{"compound": "I6MnTi", "space_group": "R3", "system": "2D sheet, 2-layer-thick film", "method": "rev-vdW-DF2", "largest spin moment on one atom [μB]": 4.203}
{"compound": "GdCl3", "space_group": "P63/m", "method": "HSE06", "largest spin moment on one atom [μB]": 6.862}
{"compound": "ZnSnN2", "space_group": "R3m", "system": "neutral Zn-on-Sn antisite, 28-atom cell", "method": "LDA", "largest spin moment on one atom [μB]": 0.000}
{"compound": "pyrophanite (MnO3Ti)", "observed": "ordered moment 4.529 μB (for Mn, 5 K, neutron powder diffraction)", "method": "PBEsol", "largest spin moment on one atom [μB]": 3.829}
{"compound": "MnPtS2Se2", "system": "2D sheet", "method": "LDA", "largest spin moment on one atom [μB]": 2.887}
{"compound": "Rb3Mn2Cl7", "space_group": "I4/mmm", "observed": "ordered moment 4.2 μB (Sr3Ti2O7 type, for Mn, along c, grown from the melt, neutron diffraction)", "method": "PBE", "largest spin moment on one atom [μB]": 4.363}
{"compound": "ZnCdCr4S8", "space_group": "F-43m", "method": "PBEsol", "largest spin moment on one atom [μB]": 2.737}
{"compound": "CuLi2O8W2", "space_group": "P-1", "observed": "ordered moment 0.65 μB (for Cu, 1.5 K, neutron powder diffraction)", "method": "PBE+U", "largest spin moment on one atom [μB]": 0.722}